DFT results

| crystal | space group | case | theory | remark | result | observed |
|---|---|---|---|---|---|---|
| intermetallic Co$_{4}$Pt$_{5}$Ni | P2/m, no. 10 | - | PBEsol+DMFT | - | calculated E$_{gap}$ 0.00 eV | - |
| iridium nickel silicide Ir$_{3}$NiSi$_{2}$ | I$\bar{4}$2d, no. 122 | - | DFT (PBEsol) | - | near-Fermi-level density of states (DOS, window half-width ≈ 0.4 eV) 0.648 states/eV per atom; energy relative to the P$\bar{4}$m2 ordering 0.136 meV/atom | - |
| intermetallic Sr$_{3}$ScPt$_{4}$ | P4/mmm, no. 123 | - | SevenNet-0 (machine-learned potential) | without LO-TO splitting | highest phonon wavenumber at q = 0 (without LO–TO splitting) 189 1/cm | - |
| intermetallic PdPt$_{2}$Al$_{4}$ | C2/m, no. 12 | - | SevenNet-0 (machine-learned potential) | without LO-TO splitting | highest phonon wavenumber at q = 0 (without LO–TO splitting) 373 1/cm | - |
| In$_{4}$BNP$_{4}$ | R3m, no. 160 | -3.6% [0001] uniaxial strain | DFT (PBEsol) | - | V/N 20.1 Å3/atom | - |
| strontium molybdate | I4$_{1}$/a, no. 88 | pressure: 16 GPa | DFT (PBEsol) | doubtful | reciprocal of the direction-averaged inverse hole effective mass 2.713 m_0 | - |
| LuB2C2 | P4/mbm | +4.5% shear strain between [110] and [001] | r2SCAN meta-GGA | - | average nearest-neighbor distance ⟨d$_{NN}$⟩ 1.725 Å; minimum distance from Lu to its nearest neighbors 2.577 Å; longest center-to-vertex distance in the Lu coordination polyhedron 2.744 Å | - |
| manganese nickel silicide MnNiSi | Cm, no. 8 | - | PBEsol+DMFT | - | calculated E$_{gap}$ 0.00 eV | - |
| Zn3Al4Ga | R-3m | - | r2SCAN meta-GGA | - | calculated E$_{gap}$ 0.00 eV | - |
| magnesium cadmium zinc oxide MgCdZn$_{2}$O$_{4}$ | R3m, no. 160 | -2% [0001] uniaxial strain | mBJ | - | calculated E$_{gap}$ 2.00 eV | - |
| La2BiAs | P4/mmm | - | r2SCAN+D4 | - | formation energy from the elements -1.51 eV atom⁻¹ | - |
| mercury magnesium zinc sulfide Hg$_{2}$MgZn$_{3}$S$_{6}$ | Pm, no. 6 | - | r2SCAN meta-GGA | - | reciprocal of the direction-averaged inverse hole effective mass 0.437 m_0 | - |
| TiNbGe$_{2}$Si$_{2}$ | F222, no. 22 | - | DFT (PBEsol) | - | V/N 14.9 Å3/atom | - |
| Ti2GaSi | P63/mmc | - | MS-PBEl | - | near-Fermi-level density of states (DOS, window half-width ≈ 0.2 eV) 0.566 states/eV per atom | - |
| C$_{30}$H$_{12}$O$_{4}$ | P$\bar{1}$, no. 2 | - | HSE06+D3(BJ) | - | calculated direct gap E$_{g}$,dir 1.988 eV | C30H12O4 (P-1): optical gap = 2.2 eV (film, UV-vis absorption onset) |
| In$_{3}$Al$_{2}$N$_{4}$As | Imm2, no. 44 | +1.6% (001) biaxial strain, out-of-plane dimension fixed | WC | - | calculated E$_{gap}$ 0.00 eV | - |
| SrSnSe2 | P4/mmm | - | vdW-DF | - | CBM effective mass 0.13 m_0 | - |
| NiLiAs | F-43m | - | WC | - | formation energy from the elements -0.36 eV atom⁻¹ | - |
| Fe6CoNi5 | P2/m | at 9 GPa | DFT (PBEsol) | - | near-Fermi-level density of states (DOS, window half-width ≈ 0.4 eV) 0.998 states/eV per atom; near-E$_{F}$ spin polarization -7.86 %; maximum site-projected spin moment 2.438 μB | - |
| C$_{3}$H$_{5}$N$_{3}$O$_{8}$ | Cmc2$_{1}$, no. 36 | (001) biaxial strain, ε = -0.5% | HSE06+D3(BJ) | doubtful | reciprocal of the direction-averaged inverse hole effective mass 4.402 m_0 | - |
| Ga$_{5}$Sb$_{3}$Se$_{3}$ | Pmm2, no. 25 | - | HSE06 hybrid DFT | - | calculated E$_{gap}$ 0.80 eV | - |
| intermetallic UCo$_{4}$Sn | F$\bar{4}$3m, no. 216 | +1% [111] uniaxial strain | HISS | - | V/N 13.3 Å3/atom | - |
| CuGaSeTe | R3m | - | r2SCAN meta-GGA | doubtful | average electron speed at the Fermi level 3.695 10⁵ m/s | - |
| intermetallic Fe$_{9}$Co$_{2}$Ni | P4/mmm, no. 123 | - | HSE06 hybrid DFT | - | calculated E$_{gap}$ 0.00 eV | - |